Simulation summary

| crystal | space group | case | method | remark | top optical phonon [cm-1] | measured |
|---|---|---|---|---|---|---|
| MnAlTe | F-43m | - | GGA-PBEsol | not the ground state; without LO-TO splitting | 179 | - |
| YCd2SbO6 | R3 | - | SevenNet-0 (machine-learned potential) | without LO-TO splitting | 655 | - |
| BaCdOSe | P6_3mc | (0001) biaxial strain, ε = -0.75% | DFT-LDA | without LO-TO splitting | 522 | - |
| CaLaAsSe | R3m | - | PET-OMAD-S (machine-learned potential) | without LO-TO splitting | 201 | - |
| low quartz (silica) | - | - | r2SCAN meta-GGA | without LO-TO splitting | 1163 | highest zone-centre phonon 1157 cm⁻¹ (1.5 K, infrared reflectivity fit) |
| YZrCu2Ge2 | P-6m2 | - | r2SCAN meta-GGA | without LO-TO splitting | 259 | - |
| HfSi2C3 | Imm2 | - | SevenNet-0 (machine-learned potential) | without LO-TO splitting | 776 | - |
| YInAl2N4 | I-4 | +4.5% biaxial strain in the (001) plane, other dimensions held | r2SCAN meta-GGA | without LO-TO splitting | 612 | - |